Within HSE06@PBE, rhombohedral Ga1 O3 Y1 (R-3c) is found to have a theoretical E_g of 5.27 eV.

Within PBEsol, rhombohedral ordered Mg0.2Zn0.8Se0.6Te0.4 (R3m) (with the lattice vectors of MgCd4Se3Te2) is found to have a theoretical E_g of 0.22 eV.

tetragonal F4 Fe1 Li1 (I41/amd) was studied in PBE0 (remark: not the ground state), where its theoretical E_g equals 5.11 eV.

pseudobrookite-type magnesium dititanate (under biaxial strain of +2% in the (001) plane, other dimensions fixed) was studied in PBE, where its theoretical E_g equals 2.69 eV. In experiments on unstrained MgTi2O5 (pseudobrookite, Cmcm), the band gap is 3.4 eV.

Within PBEsol, trigonal C5 Pt1 Si5 Sn1 (P3m1) ([1-100] axis strained by +2.4%, remaining dimensions unchanged) is found to have a theoretical E_g of 0.00 eV.

Within PBEsol, rhombohedral ordered InGa0.5Al0.5O3 (R3) (under biaxial strain of +1.5% in the (11-20) plane, other dimensions fixed) is found to have a theoretical E_g of 1.81 eV.

tetragonal Co9 Nb1 Ta1 Ti1 (P4mm) (under biaxial strain of +2% in the (001) plane, other dimensions fixed) was studied in PW91, where its theoretical E_g equals 0.00 eV.

forsterite (Mg2SiO4) (Pnma) (at 4.5 GPa) was studied in r2SCAN, where its theoretical E_g equals 5.80 eV. In the lab, Mg2SiO4 (forsterite, Pnma) at ambient pressure shows a band gap of 8.7 eV (300 K, normal-incidence specular reflectance).

Within LDA, rhombohedral ordered In0.5Ga0.5AlO3 (R3) ([11-20] axis strained uniaxially by -1.5%) is found to have a theoretical E_g of 3.01 eV.

trigonal Al2 Ga1 N3 (P3m1) (biaxially strained by -0.75% in the (10-10) plane) was studied in PBEsol, where its theoretical E_g equals 2.93 eV. When Al2 Ga1 N3 (alloy, P63mc) is measured, the band gap is 4.87 eV (film, optical transmittance and reflectance).

anti-ReO3 tricopper nitride ([001] axis strained by -3.6%, remaining dimensions unchanged) was studied in HSE06, where its theoretical E_g equals 0.70 eV. Experimentally, unstrained Cu3N (anti-ReO3, Pm-3m) has an optical gap of 1.92 eV (UV-vis absorption).

hexagonal AlN (aluminium nitride) (P63/mmc) (NiAs-type before relaxation) was studied in GW (G0W0 from PBE), where its theoretical E_g equals 6.01 eV. As measured, AlN (phase not stated) has a band gap of 6.2 eV (298 K, second group's measurement, ±0.1 eV, optical absorption).

Within HSE06, tetragonal O6 Ru1 Sn1 Sr2 (P4/mbm) is found to have a theoretical E_g of 0.00 eV.

Within PBE0, tetragonal ordered Ga0.25Al0.75P0.5Sb0.5 (P-4m2) (biaxially strained by +3% in the (001) plane) is found to have a theoretical E_g of 2.07 eV.

cinnabar mercury(II) telluride was studied in PBE+D3(BJ), where its theoretical E_g equals 0.39 eV. Experimentally, HgTe (phase not stated) has a band gap of 0.0 eV (zero-gap material).

rhombohedral Bi1 Sb1 Se3 (R3m) was studied in r2SCAN+rVV10, where its theoretical E_g equals 0.36 eV.